## wurtzite cadmium selenide [P6$_3$mc]
PET-OMat-S (machine-learned potential) results
incompressibility: 45 GPa
measured: bulk modulus 55 GPa

## scandium(III) oxide (Sc$_2$O$_3$) [Pbcn]
GGA-PBEsol results
incompressibility: 191 GPa
measured: Sc2O3 (Ia-3): bulk modulus 188 GPa (isothermal)

## Cd1 Co1 [P-6m2]
MACE-MPA-0 (machine-learned potential) results
incompressibility: 114 GPa

## KBeN [Cmce]
PET-MAD-S 1.6 (machine-learned potential) results
incompressibility: 60 GPa

## Au1 O2 Sc1 [R-3m], 10 GPa
r²SCAN results
incompressibility: 192 GPa

## Al3 Ga1 S6 [R3]
MACE-MPA-0+D3(BJ) (machine-learned potential) results
incompressibility: 103 GPa

## Hf1 N2 Zr1 [P-6m2]
GGA-PBE results
incompressibility: 255 GPa

## diantimony trioxide (Sb$_2$O$_3$) [Fdd2]
PBE+D3(BJ) results
incompressibility: 10 GPa
measured: Sb2O3 (Pccn): bulk modulus 27 GPa (powder, high-pressure X-ray diffraction)